| crystal | space group | system | method | result | expt. |
|---|---|---|---|---|---|
| Sc3AlN4 | P3m1 | on the lattice of In3AlN4 | DFT (r2SCAN) | theoretical band gap 3.28 eV | - |
| Bi | P63/mmc | - | DFT (PBE) | volume 31.7 Å³/atom | Bi (R-3m): volume 34.99 Å³/atom (4 K, diffraction) |
| Fe<sub>3</sub>Co<sub>3</sub>Ga<sub>2</sub>C | P4mm, #99 | at p = 3 GPa | DFT (PBE) | lattice constant a 3.731 Å; lattice constant c 7.108 Å; density 8.319 g/cm³; mean distance to the nearest neighbour 2.166 Å; shortest distance from Ga to its first shell of neighbours 2.556 Å; longest distance from Ga to its first shell of neighbours 2.643 Å | - |
| TaVCo<sub>4</sub> | F-43m, #216 | - | DFT (PBEsol) | density of states within about 0.2 eV of the Fermi level 1.749 states/eV per atom; spin polarisation near the Fermi level -2.64 %; largest spin moment on one atom 0.166 μB | - |
| chalcopyrite ZnSiSb<sub>2</sub> | - | - | DFT (PBE) | density 4.928 g/cm³; mean distance to the nearest neighbour 2.633 Å; lattice constant a 6.132 Å; lattice constant c 12.08 Å; mean distance from the Si site to its 4 nearest neighbours 2.624 Å | - |
| WMoGe<sub>2</sub>Si<sub>2</sub> | Amm2, #38 | +1% (001) biaxial strain | DFT (PBE) | lattice constant a 4.688 Å; lattice constant b 4.693 Å; lattice constant c 8.042 Å; density 9.032 g/cm³; mean distance to the nearest neighbour 2.646 Å; shortest distance from Mo to its first shell of neighbours 2.670 Å | - |
| Cd<sub>2</sub>HgSe<sub>3</sub> | I-4m2, #119 | - | DFT (PBEsol) | volume 28.4 Å³/atom | - |
| NaCl-type strontium monotelluride | - | -3.6% (111) biaxial strain | PBE+D3 | mean electronic relative permittivity 6.344; long-wavelength refractive index (mean over directions) 2.519; birefringence (extraordinary less ordinary index) 0.021 | unstrained SrTe (Fm-3m): refractive index 2.408 (at 589 nm) |